At the DFT-r2SCAN level, W2B3 (space group Imm2, no. 44) shows an atomic volume of 9.7 Å³ per atom. At the DFT-r2SCAN level, Fe3Pd13 (space group P4/mmm, no. 123) shows an atomic volume of 14.5 Å³ per atom. At the DFT-r2SCAN level, orthorhombic strontium plumbate shows an atomic volume of 14.8 Å³ per atom. As measured, it has a volume of 14.54 Å³/atom (diffraction). According to r2SCAN+rVV10, Sc4C5 (space group Pbam, no. 55) has an atomic volume of 12.8 Å³ per atom. According to DFT-r2SCAN, Zr15WSi16 (space group Cm, no. 8) has an atomic volume of 17.4 Å³ per atom. According to r2SCAN+U, ThTi2O6 (space group C2/m) has an atomic volume of 12.9 Å³ per atom. In the lab, it shows a volume of 12.86 Å³/atom (diffraction). According to DFT-r2SCAN, Sb(BF4)F4 (space group Cmcm) has an atomic volume of 14.0 Å³ per atom. At the DFT-PBEsol level, Ba7AlTa16O48 (space group P1) shows an atomic volume of 15.1 Å³ per atom. According to HSEsol, Zn8AlSi7Sb16 (space group I-4, no. 82) has an atomic volume of 26.9 Å³ per atom. According to r2SCAN+rVV10, Sc2TiO5 (space group C2/m) has an atomic volume of 12.5 Å³ per atom. At the DFT-HSE06 level, Sr3In2(AsO4)4 (space group P2_1/c, no. 14) shows an atomic volume of 14.3 Å³ per atom. According to DFT-r2SCAN, YCu2Ga2 (space group I4/mmm, no. 139) has an atomic volume of 16.9 Å³ per atom.